First-principles data

Sb2SeTe2 [No. 160], two-dimensional crystal, 2 ML
functional: r²SCAN+D4
remark: doubtful
EA: 4.09 eV

Sc4YN5 [No. 166]
functional: PBE
lattice constant a: 3.248 Å
cell length c: 39.77 Å

Bi2Sb4Se3Te6 [No. 12]
functional: PET-OMat-S+D3(BJ) (machine-learned potential)
shear modulus (VRH average): 15.86 GPa
VRH-averaged elastic modulus E: 40.14 GPa
Poisson's ratio (Voigt–Reuss–Hill average): 0.265

antifluorite magnesium germanide
functional: WC
theoretical max. energy gap near E_F: 0.325 eV
theoretical HOMO-LUMO gap: 0.325 eV
measured: band gap 0.54 eV (polycrystal)

ordered In0.4Ga0.6As [No. 119], (100)-oriented surface, thickness t = 8.2 Å
functional: PBEsol
mean nearest-neighbour distance: 2.482 Å
film thickness measured between the outermost atomic centers: 6.786 Å
shortest interatomic distance d_min: 2.420 Å

CoFeMoCr3B4 [No. 6]
functional: PBE
density: 7.394 g/cc
mean nearest-neighbour distance: 2.033 Å
lattice constant a: 5.491 Å
lattice parameter b: 3.047 Å
cell length c: 5.502 Å
lattice angle β of the conventional cell: 90.52 °

MoTaS2Se2 [No. 187], Cl-on-S substitution (ClS), site fraction 1/8
functional: LDA
DOS within ~0.4 eV of E_F: 0.294 states/eV per atom

Fe3Co3LiGe4 [No. 160]
functional: PET-OMat-S (machine-learned potential)
ΔH_f: -0.18 eV/atom

ZnBe3O4 [No. 38], (110)-oriented surface, thickness t = 6.4 Å
functional: PBE
EA: 3.34 eV

ordered Si0.5Ge0.5 [No. 8], (010)-oriented surface, 3.9 Å thick hydrogen-passivated film
functional: PBE0@PBE
EA: 2.29 eV

MoPt2-type VPt2 [Immm], (010) surface, 5.7 Å film
functional: PBEsol
E_surf: 3.08 J/m2

fluorite calcium fluoride, (111)-oriented surface, thickness t = 12.5 Å
functional: r²SCAN
valence band maximum below the vacuum level: 8.51 eV
measured: CaF2 (Fm-3m): ionisation energy 11.96 eV (printed as work function, counted from valence band top)